CoPd (100) (Pmmn, no. 59), 7.9 Å thick film by optB88-vdW → electron work function 4.49 eV
TiTaC<sub>2</sub> (P4/mmm, no. 123) by DFT (LDA) (remark: doubtful: it includes the strain energy of another functional's geometry) → formation energy from the elements -0.85 eV/atom
SiO<sub>2</sub> (silicon(IV) oxide) (Cc, no. 9), (010) slab, 8.8 Å thick film by RPBE → calculated band-gap energy 1.84 eV [measured: bulk SiO2 (phase not stated): band gap 9.0 eV (indirect)]
Bi2SSeTe (#160), isolated sheet, number of layers: 1 by PBEsol+D3(BJ) (remark: doubtful) → valence band maximum below the vacuum level 5.73 eV
InAs (indium monoarsenide) (R-3m, no. 166), tin substitutional on indium, +0.8% equibiaxial strain parallel to (111), Sn doping level 6.25% by DFT-PBEsol → a-axis lattice constant 4.030 Å, unit-cell edge length c 9.710 Å, ⟨d<sub>NN</sub>⟩ (dopant site, 6-fold coordination) 2.836 Å, atomic volume change ΔΩ/Ω<sub>0</sub> 0.036 %
HfZrO<sub>4</sub> (hafnium zirconate) (Cmmm, no. 65), (010) slab, 6.9 Å thick film by DFT-PBE → electron affinity (EA) 3.76 eV
SrSbSe<sub>3</sub>, two-dimensional crystal by PBE+D3 → electron affinity (EA) 4.82 eV
MgZn3Cl8 (P1) by HSEsol → calculated band-gap energy 5.73 eV
Al<sub>2</sub>InGa<sub>9</sub>N<sub>12</sub> (Cm, no. 8) by HSE06@PBE → calculated widest band gap in the vicinity of the Fermi level 3.261 eV, calculated ε(lowest unoccupied) − ε(highest occupied) 3.261 eV
Cd<sub>4</sub>TeS<sub>3</sub> (P-43m, no. 215) by DFT-PBE (remark: doubtful: it includes the strain energy of another functional's geometry) → enthalpy of mixing ΔH<sub>mix</sub> from the F-43m end members CdS and CdTe 31.09 meV/atom
RhAl3 (Pm-3m), (111) surface, 17.7 Å film by DFT-PBEsol → surface formation energy 0.76 J/m2
Bi<sub>2</sub>Sb<sub>4</sub>Te<sub>9</sub> (Cm, no. 8) by PBEsol+D3(BJ) (remark: doubtful: it includes the strain energy of another functional's geometry) → formation energy from the elements -0.11 eV/atom
Ca<sub>2</sub>AsCl (P3m1, no. 156), neutral chlorine antisite on the arsenic site, 36-atom supercell, +1.5% in-plane biaxial strain, (0001)-oriented in the ordered crystal's frame by DFT-PBEsol (remark: doubtful: the moment doesn't fit the electron count, so bands are partly filled on this k-mesh) → net spin magnetic moment per cell 1.75 μ_B, maximum site-projected spin moment 0.038 μ_B
C49 TiSi2 (Cmcm), (001) surface, 3.5 Å film by PET-MAD-S 1.6 (machine-learned potential) → surface formation energy 1.76 J/m2
TaVO4 (Cmmm), neutral Ta vacancy, 24-atom cell by DFT-PBEsol → mean density of states in a window of roughly ±0.4 eV centred on E<sub>F</sub> 0.287 states/eV per atom, spin polarization near E<sub>F</sub> 86.43 %, net spin magnetic moment per cell 3 μ_B, maximum site-projected spin moment 0.654 μ_B
ZrTiO4 (Pmn21), (100) surface, 7.8 Å film by HSE06+D3(BJ) → electron affinity (EA) 2.89 eV
FeNiHfTiO<sub>6</sub> (R3, no. 146) by DFT-PBEsol → formation energy from the elements -2.30 eV/atom
HfNbTi<sub>2</sub>O<sub>8</sub> (Cmm2, no. 35) by hybrid DFT (HSE06) → calculated band-gap energy 0.00 eV
cubic zinc monoselenide by HSEsol → calculated band-gap energy 2.12 eV [measured: band gap 2.7 eV (zincblende, 298 K)]
Na<sub>2</sub>Sr<sub>6</sub>BiSbO<sub>12</sub> (R-3, no. 148) by PBE+D4 → mean atomic volume 15.1 Å³/atom
ZnCdS<sub>2</sub> (P-4m2, no. 115) by Stillinger-Weber (force field) → Θ<sub>D</sub> (elastic) 321.6 K
CoCuAl (P3m1) by EAM (force field) (remark: doubtful: it relaxed to a cell whose proportions differ from the given one's by over 8%) → G<sub>VRH</sub> 30.16 GPa, E<sub>VRH</sub> 80.69 GPa, elastic stiffness c11 133.7 GPa, elastic stiffness c12 60.82 GPa, elastic stiffness c13 49.49 GPa, elastic stiffness c33 159.0 GPa
β′-CuZn by DFT-PBE → mean atomic volume 13.1 Å³/atom [measured: volume 12.77 Å³/atom (diffraction)]
Cs<sub>3</sub>BrI<sub>2</sub> (100) (Cmmm, no. 65), 6.3 Å thick film by MACE-MPA-0 (machine-learned potential) → surface formation energy 0.13 J/m2
NbWS<sub>4</sub> (Pm, no. 6), two-dimensional crystal, 1 monolayer by rev-vdW-DF2 → calculated band-gap energy 0.00 eV
CoFe (Cmmm), (010) surface, 11.9 Å film by DFT-PBEsol → surface formation energy 2.64 J/m2
HfCoSi (F-43m, no. 216), tungsten substitutional on hafnium, 1 of 8 replaced by DFT-PBEsol → net spin magnetic moment per cell 0.040 μ_B, maximum site-projected spin moment 0.003 μ_B
NiTe<sub>2</sub> (nickel ditelluride) (Pa-3, no. 205), neutral nickel antisite on the tellurium site, calculated in a cell of 24 atoms by DFT-PBEsol → mean outward relaxation of the nearest neighbours around the defect 0.045 Å, largest displacement of a host atom 0.306 Å
wurtzite zinc monoxide (P6<sub>3</sub>mc, no. 186) by PBE0@PBE → calculated direct gap E<sub>g</sub>,dir 3.185 eV [measured: band gap 3.2 eV (bulk)]
PtSn3P2 (P1), Ge substituting for P (site 1 of 4), 8.33% Ge by DFT-PBEsol → mean density of states in a window of roughly ±0.4 eV centred on E<sub>F</sub> 0.222 states/eV per atom
W<sub>2</sub>Te<sub>3</sub>S, two-dimensional crystal by revPBE (remark: doubtful) → electron affinity (EA) 3.14 eV
PtCuAl<sub>4</sub> (P4/mmm, no. 123), neutral platinum antisite on the copper site, calculated in a cell of 24 atoms by DFT-PBEsol → mean density of states in a window of roughly ±0.4 eV centred on E<sub>F</sub> 0.360 states/eV per atom